formula, space group, system, experimental value, theory, result
rhombohedral GaLaO3, -, +1.2% biaxial strain in the (0001) plane, unstrained GaLaO3 (Pnma): band gap 4.4 eV, HSE06@PBE, theoretical minimum direct band gap 4.690 eV
In2AlAs3, I-4m2, -, -, PBE, atomic volume 27.4 Å3/atom